DFT results

compound & space group & case & method & remark & result & experiment \\
\hline
Ni$_2$GeSi & Pmc2$_1$ & - & PBE & doubtful: it includes the strain energy of another functional's geometry & E$_f$ -0.34 eV/atom & - \\
BiSnSbS$_4$ & R3m & - & r2SCAN+SOC & - & DOS within ~0.2 eV of E$_F$ 0.470 states/eV per atom & - \\
zinc-blende MgSe & - & - & PBE & - & V/N 26.9 Å³ per atom & - \\
Ag$_3$AsSe$_3$ & R3c & - & PBEsol & - & E$_f$ -0.04 eV/atom & formation enthalpy -102 kJ/mol (at 298 K, by electromotive force measurements) \\
CoZrH$_3$ & Cmcm & +1.5% isotropic strain within the (001) plane & PBE & - & lattice parameter a 3.590 Å; lattice constant b 10.53 Å; c-axis length 4.253 Å; density 6.329 g/cc; mean nearest-neighbor separation 1.758 Å; d$_{min}$(Zr–first shell) 2.152 Å & CoZrH3 (Cmcm): a = 3.527, b = 10.463, c = 4.343 Å (powder, 298 K, diffraction, on the paper's own axes); unstrained CoZrH3 (Cmcm): density 6.5 g/cm³ \\
MoK$_2$Cl$_6$ & Fm-3m & - & PBE & - & V/N 26.6 Å³ per atom & volume 26.55 Å³/atom (diffraction) \\
Hf3ZrO8 & P-4m2 & -0.8% biaxial strain in the (110) plane & LDA & doubtful & hole conductivity effective mass (directional harmonic mean) 1.110 m0 & - \\
cubic perovskite TiSrO$_3$ & - & uniaxially strained by +2.4% along [111] & PBEsol & - & computed band-gap energy 1.73 eV & unstrained TiSrO3 (Pm-3m): band gap 3.2 eV (298 K) \\